DFT results

Pb3ZrHf2O9 [Pmm2] (at the lattice parameters of Pb3ZrTi2O9) was studied in r2SCAN meta-GGA (remark: without LO-TO splitting), where its maximum zone-center phonon frequency (no LO-TO splitting) equals 826 1/cm.

Within PET-OMAD-S (machine-learned potential), YScInN3 [P3m1] (remark: without LO-TO splitting) is found to have a maximum zone-center phonon frequency (no LO-TO splitting) of 599 1/cm.

Ga2AlAs3 [Imm2] (+3% biaxial strain in the (001) plane) was studied in GFN1-xTB (tight binding) (remark: without LO-TO splitting), where its maximum zone-center phonon frequency (no LO-TO splitting) equals 304 1/cm.

Within DFT (PBEsol), zirconium oxide (ZrO2) [Pca21] (-1.5% (001) biaxial strain) (remark: without LO-TO splitting) is found to have a maximum zone-center phonon frequency (no LO-TO splitting) of 733 1/cm. In the lab, unstrained ZrO2 (monoclinic, P21/c) shows a highest zone-centre phonon of 757 cm⁻¹ (highest Raman-active mode, Raman spectroscopy).

Within r2SCAN+rVV10, HfZrS2Se2 [Pm] (+2.4% uniaxial deformation along [010]) (remark: without LO-TO splitting) is found to have a maximum zone-center phonon frequency (no LO-TO splitting) of 303 1/cm.

Within DFT (PBE), thallous iodide (TlI) [Fm-3m] (+0.5% (001) biaxial strain) (remark: without LO-TO splitting) is found to have a maximum zone-center phonon frequency (no LO-TO splitting) of 42 1/cm. As measured, unstrained TlI (CsCl type, Pm-3m) has a zone-centre TO phonon of 53 cm⁻¹ (infrared absorption).

CdGePBi [R3m] was studied in SevenNet-l3i5 (machine-learned potential) (remark: without LO-TO splitting), where its maximum zone-center phonon frequency (no LO-TO splitting) equals 362 1/cm.

pyrite-type palladium diantimonide was studied in optB88-vdW (remark: without LO-TO splitting), where its maximum zone-center phonon frequency (no LO-TO splitting) equals 175 1/cm.

Within DFT-LDA, TiWO5 [Amm2] (remark: without LO-TO splitting) is found to have a maximum zone-center phonon frequency (no LO-TO splitting) of 878 1/cm.

Within MACE-MPA-0 (machine-learned potential), CoPtAl5 [Cm] (remark: without LO-TO splitting) is found to have a maximum zone-center phonon frequency (no LO-TO splitting) of 360 1/cm.

Within PBE+D3(BJ), CuAu-ordered InGaSb2 [P-4m2] (+1% biaxial strain in the (001) plane, other dimensions held) (remark: without LO-TO splitting) is found to have a maximum zone-center phonon frequency (no LO-TO splitting) of 193 1/cm.

Within r2SCAN meta-GGA, Ba2AlSbO6 [P4/mmm] (remark: without LO-TO splitting) is found to have a maximum zone-center phonon frequency (no LO-TO splitting) of 676 1/cm.

Within rev-vdW-DF2, orthorhombic tin(II) selenide [Pnma] (-1.6% (100) biaxial strain) (remark: without LO-TO splitting) is found to have a maximum zone-center phonon frequency (no LO-TO splitting) of 175 1/cm.

Ta3Ru2Rh2Co5 [Pmm2] was studied in MACE-MPA-0 (machine-learned potential) (remark: without LO-TO splitting), where its maximum zone-center phonon frequency (no LO-TO splitting) equals 226 1/cm.

ordered Ga0.25Al0.75Te [I-42m] was studied in MACE-MPA-0 (machine-learned potential) (remark: without LO-TO splitting), where its maximum zone-center phonon frequency (no LO-TO splitting) equals 293 1/cm.

Within DFT (PBE), SnSi4C5 [P3m1] (+1% biaxial strain in the (11-20) plane) (remark: without LO-TO splitting) is found to have a maximum zone-center phonon frequency (no LO-TO splitting) of 882 1/cm.

Within vdW-DF, L12 triiron aluminide [Pm-3m] (remark: without LO-TO splitting) is found to have a maximum zone-center phonon frequency (no LO-TO splitting) of 329 1/cm.

Within AM05, ordered Ta0.5Nb0.5Ru [P4/mmm] (remark: without LO-TO splitting) is found to have a maximum zone-center phonon frequency (no LO-TO splitting) of 208 1/cm.

CsCdF2I [Pmmm] was studied in PBE+D3(BJ) (remark: doubtful; without LO-TO splitting), where its maximum zone-center phonon frequency (no LO-TO splitting) equals 335 1/cm.

gamma-gallium(II) selenide (+2% (0001) biaxial strain) was studied in PBE+D3(BJ) (remark: without LO-TO splitting), where its maximum zone-center phonon frequency (no LO-TO splitting) equals 301 1/cm. Experiment gives unstrained GaSe (γ, R3m) a highest zone-centre phonon of 307.4 cm⁻¹ (single crystal, 298 K, A1 mode, Raman scattering).

MoSSe [P-6m2] (biaxially strained by +1.6% in the (0001) plane, cell otherwise fixed) was studied in PBE+D3(BJ) (remark: without LO-TO splitting), where its maximum zone-center phonon frequency (no LO-TO splitting) equals 447 1/cm. When MoSSe (Janus 2H-type monolayer, P3m1) is measured, the highest zone-centre phonon is 444 cm⁻¹ (monolayer, 10 K, Raman).

Al2Ge2O5 [P-3m1] was studied in rev-vdW-DF2 (remark: without LO-TO splitting), where its maximum zone-center phonon frequency (no LO-TO splitting) equals 642 1/cm.

La2BiAlO6 [P4/mmm] was studied in MACE-MPA-0 (machine-learned potential) (remark: without LO-TO splitting), where its maximum zone-center phonon frequency (no LO-TO splitting) equals 761 1/cm.

Within GFN1-xTB (tight binding), ordered Sn0.0625Ge0.0625Si0.875 [P-4m2] (remark: without LO-TO splitting) is found to have a maximum zone-center phonon frequency (no LO-TO splitting) of 453 1/cm.

Within MACE-MPA-0 (machine-learned potential), MnHg2Sn2 [Fmmm] (remark: without LO-TO splitting) is found to have a maximum zone-center phonon frequency (no LO-TO splitting) of 231 1/cm.

Within SevenNet-0 (machine-learned potential), Hg2P3 [C2/m] (remark: doubtful: it relaxed to a cell whose proportions differ from the given one's by over 8%; without LO-TO splitting) is found to have a maximum zone-center phonon frequency (no LO-TO splitting) of 380 1/cm.

TiMo [Pm-3m] was studied in DFT-LDA (remark: without LO-TO splitting), where its maximum zone-center phonon frequency (no LO-TO splitting) equals 253 1/cm.

TiTaC2 [R-3m] was studied in PET-OMAD-S (machine-learned potential) (remark: without LO-TO splitting), where its maximum zone-center phonon frequency (no LO-TO splitting) equals 713 1/cm.

Cu2GaAlO4 [P-3m1] was studied in DFT (PBEsol) (remark: without LO-TO splitting), where its maximum zone-center phonon frequency (no LO-TO splitting) equals 775 1/cm.

Ge2SnTiO6 [P4/mmm] was studied in SevenNet-0 (machine-learned potential) (remark: without LO-TO splitting), where its maximum zone-center phonon frequency (no LO-TO splitting) equals 865 1/cm.

manganese(II) carbonate (MnCO3) [R-3c] (at p = 5 GPa) was studied in DFT (PBEsol) (remark: without LO-TO splitting), where its maximum zone-center phonon frequency (no LO-TO splitting) equals 1423 1/cm. Experiment gives MnCO3 (rhodochrosite (calcite type), R-3c) at ambient pressure a highest zone-centre phonon of 1419 cm⁻¹ (300 K, Raman spectroscopy).

hexagonal close-packed iridium (+1% (0001) biaxial strain) was studied in DFT (PBEsol) (remark: without LO-TO splitting), where its maximum zone-center phonon frequency (no LO-TO splitting) equals 206 1/cm.